Simulation summary

When BiSbSeTe2 (space group Cm) (-1.5% biaxial strain in the (001) plane) is calculated with r2SCAN (remark: doubtful: the gap is so narrow that the bands may be crossed or inverted), the calculated Eg^dir is 0.152 eV.
When unstrained PbTiO3 (P4mm) is measured, the density is 7.9 g/cm³ (single crystal). When unstrained PbTiO3 (P4mm) is measured, a = 3.899, c = 4.15 Å (298 K, diffraction). When tetragonal lead titanium oxide (uniaxial strain ε = -1% along [001]) is calculated with PBEsol, the a-axis lattice constant is 3.884 Å, the lattice constant c is 4.164 Å, the theoretical density is 8.013 g/cc, the mean nearest-neighbor separation is 2.000 Å, the smallest first-neighbour distance of lead is 2.501 Å and the maximum first-shell bond length around lead is 2.786 Å.
When Mg2CdZnTe4 (space group Pm) (Pm order with 46% unlike pairs) is calculated with r2SCAN+D3(BJ)-ATM, the calculated energy gap is 1.94 eV.
We ran LDA on HfZr2TiS8 (space group P3m1) (remark: doubtful: it includes the strain energy of another functional's geometry) and found that its formation energy is -1.61 eV/atom.
We ran r2SCAN on Pd2PSb2Br (space group P21, monoclinic) and found that its D(E) averaged from about 0.4 eV below to about 0.4 eV above EF is 0.315 states/eV per atom.
We ran PBEsol on YAlN2 (space group P3m1, trigonal) and found that its theoretical density is 4.267 g/cc, its mean nearest-neighbor separation is 1.998 Å, its a-axis lattice constant is 3.442 Å, its lattice constant c is 10.91 Å and its ⟨d⟩ from the Y site to its 4 NNs is 2.192 Å.
We ran PBE on InBAsSb (space group R3m, rhombohedral) (at a pressure of 1 GPa) and found that its D(E) averaged from about 0.2 eV below to about 0.2 eV above EF is 0.343 states/eV per atom and its average vF is 8.994 10⁵ m/s.
When Ag2YTe2F (space group Cmmm, orthorhombic) is calculated with MS2, the D(E) averaged from about 0.2 eV below to about 0.2 eV above EF is 0.216 states/eV per atom.